First-principles data

ordered Ge2.5Si0.5N4 (space group #166) by vdW-DF-cx -> cell volume per atom 9.9 Å³ per atom
AuTe2Cl (space group #63), uniaxially strained by +0.5% along [100] by PBE -> lattice parameter a 4.136 Å, lattice parameter b 12.54 Å, lattice constant c 8.748 Å, theoretical density 7.138 g cm⁻³, mean nearest-neighbour (NN) spacing 2.851 Å, d_min(Cl–first shell) 3.243 Å [measured: AuTe2Cl (Cmcm): a = 4.02, b = 11.867, c = 8.773 Å (diffraction, on the paper's own axes)]